At the HSE06 hybrid DFT level, SmNbO4 (C2/c) shows an average volume per atom of 12.9 A^3/atom.
According to r2SCAN meta-GGA, Tb5Cu2Bi (I4/mcm) has an average volume per atom of 25.7 A^3/atom.
At the r2SCAN+rVV10 level, rhombohedral CaPbTe2 (R-3m, No. 166) shows an average volume per atom of 33.5 A^3/atom.
According to r2SCAN+D4, orthorhombic Ge2SeS (Pmc21, No. 26) has an average volume per atom of 22.6 A^3/atom.
At the r2SCAN meta-GGA level, hexagonal TiCrAs (P-62m, No. 189) shows an average volume per atom of 14.9 A^3/atom.
According to r2SCAN meta-GGA, Fe2Pt3 (Fdd2) has an average volume per atom of 14.5 A^3/atom.
At the r2SCAN meta-GGA level, Zr2O (P-31m) shows an average volume per atom of 15.9 A^3/atom.
At the r2SCAN+rVV10 level, rhombohedral Ga4AlSb5 (R3m, No. 160) shows an average volume per atom of 28.6 A^3/atom.
At the r2SCAN meta-GGA level, tetragonal lithium ytterbium oxide (I41/amd, No. 141) shows an average volume per atom of 12.0 A^3/atom.
According to r2SCAN meta-GGA, cubic Zr4Os2C (Fd-3m, No. 227) has an average volume per atom of 17.3 A^3/atom.
According to r2SCAN+rVV10, monoclinic IrSbSe4 (C2/m, No. 12) has an average volume per atom of 23.9 A^3/atom.
At the r2SCAN meta-GGA level, tetragonal Nb4VGe3 (I4/mcm, No. 140) shows an average volume per atom of 16.0 A^3/atom.
According to r2SCAN meta-GGA, ScPtAl (Pnma) has an average volume per atom of 17.4 A^3/atom.
At the r2SCAN+rVV10 level, Pb3GeTe4 (Pm-3m) shows an average volume per atom of 32.5 A^3/atom.
At the r2SCAN meta-GGA level, Ca5Ga2As6 (Pbam) shows an average volume per atom of 23.9 A^3/atom. Experiment gives it a volume of 23.90 Å³/atom (diffraction).
According to r2SCAN meta-GGA, tetragonal Y2GeS (I41/amd, No. 141) has an average volume per atom of 23.5 A^3/atom.
According to r2SCAN+U, monoclinic SrCaCrNbO6 (Pc, No. 7) has an average volume per atom of 11.9 A^3/atom.
At the r2SCAN meta-GGA level, cubic LiMgIrGa (F-43m, No. 216) shows an average volume per atom of 14.4 A^3/atom.
At the revTPSS level, cubic WRh31 (Pm-3m, No. 221) shows an average volume per atom of 13.6 A^3/atom.
At the r2SCAN meta-GGA level, monoclinic barium metasilicate (C2/c, No. 15) shows an average volume per atom of 17.1 A^3/atom.
According to r2SCAN meta-GGA, tetragonal Sc2TcSi2 (P4/mbm, No. 127) has an average volume per atom of 16.6 A^3/atom.
At the r2SCAN meta-GGA level, Ca2Nb2O7 (P21/c) shows an average volume per atom of 16.0 A^3/atom. In experiments on Ca2Nb2O7 (Pna21), the volume is 12.73 Å³/atom (293 K, diffraction).
According to r2SCAN+rVV10, rhombohedral KLaTe2 (R-3m, No. 166) has an average volume per atom of 38.4 A^3/atom. As measured, KLaTe2 (R-3m) has a volume of 38.36 Å³/atom (diffraction).
At the r2SCAN meta-GGA level, monoclinic Ti4C2O (C2/m, No. 12) shows an average volume per atom of 11.3 A^3/atom.